Simulation summary

trigonal LaAl2Ge2 (#164), (0001)-plane biaxial strain: -0.75% by GGA-PBE → volume per atom 22.8 Å3/atom [experiment: unstrained LaAl2Ge2 (P-3m1): volume = 22.43 Å³/atom (diffraction)]
orthorhombic Ag5AuSn2 (#38) by GGA-PBEsol → volume per atom 18.2 Å3/atom
gamma-gallium selenide (#160), (0001)-plane biaxial strain: +1% by PBE+D3(BJ) → volume per atom 24.7 Å3/atom [experiment: unstrained GaSe (P63/mmc): volume = 24.13 Å³/atom (diffraction)]
trigonal SrCu2As2 (#164), (0001)-plane biaxial strain: -2.4% by CHGNet 0.3.0 (machine-learned potential) → volume per atom 20.8 Å3/atom
In4AsSb3 (R3m) by SevenNet-0 (machine-learned potential) → volume per atom 34.8 Å3/atom
cubic Cs2LiSbCl6 (#225), P = 4 GPa by SevenNet-l3i5 (machine-learned potential) → volume per atom 26.3 Å3/atom
orthorhombic NaFeZr2O6 (#38) by GGA-PBEsol (remark: not the ground state) → volume per atom 13.9 Å3/atom
hexagonal close-packed iridium by MACE-MPA-0 (machine-learned potential) → volume per atom 14.4 Å3/atom [experiment: Ir (Fm-3m): volume = 14.15 Å³/atom (diffraction)]
hexagonal diamond tin (#194) by GGA-PBEsol → volume per atom 34.8 Å3/atom [experiment: Sn (I41/amd): volume = 27.05 Å³/atom (diffraction)]
Au (Fm-3m), at 4 GPa by PBE+D3(BJ) → volume per atom 17.1 Å3/atom [experiment: Au (Fm-3m) at ambient pressure: volume = 16.88 Å³/atom (293 K, diffraction)]
orthorhombic W2CoNi (#47), (001)-plane biaxial strain: +0.75% by SevenNet-0 (machine-learned potential) → volume per atom 13.4 Å3/atom
tetragonal KIn2CSb (#99), (001)-plane biaxial strain: -1.5% by GGA-PBE → volume per atom 29.0 Å3/atom
NaAgB2Se4 (I422) by GGA-PBEsol → volume per atom 18.1 Å3/atom
LuScAl2O6 (P4/mmm) by MACE-MPA-0 (machine-learned potential) → volume per atom 9.7 Å3/atom
δ-tantalum nitride (#225) by GGA-PBEsol → volume per atom 10.5 Å3/atom [experiment: TaN (P6/mmm): volume = 11.28 Å³/atom (diffraction)]
rock-salt RbCl (Fm-3m), at 6 GPa by MACE-MPA-0 (machine-learned potential) → volume per atom 29.5 Å3/atom [experiment: RbCl (Fm-3m) at ambient pressure: volume = 35.60 Å³/atom (diffraction)]
tetragonal ordered Ta2.5Nb0.5Sb (#115), (001)-plane biaxial strain: +1% by GGA-PBE → volume per atom 18.9 Å3/atom
rhombohedral ordered GaP0.8As0.2 (#160) by GFN1-xTB (tight binding) → volume per atom 22.8 Å3/atom
hexagonal Cu2CdSn (#187) by PET-OMat-S (machine-learned potential) → volume per atom 19.0 Å3/atom
trigonal Hf2Zr3NbN6 (#156) by GGA-PBEsol → volume per atom 11.4 Å3/atom
rhombohedral LuYAl2O6 (#155) by GGA-PBE → volume per atom 10.2 Å3/atom
monoclinic ordered NbAs0.25P0.75 (#5), (010)-plane biaxial strain: +0.75% by GGA-PBEsol → volume per atom 16.1 Å3/atom
stannite Cu2MnSnSe4 (I-42m) by r²SCAN → volume per atom 23.8 Å3/atom
Zr2Nb2MoC5 (R-3m), -1.5% biaxial strain in the (11-20) plane by GGA-PBE → volume per atom 11.5 Å3/atom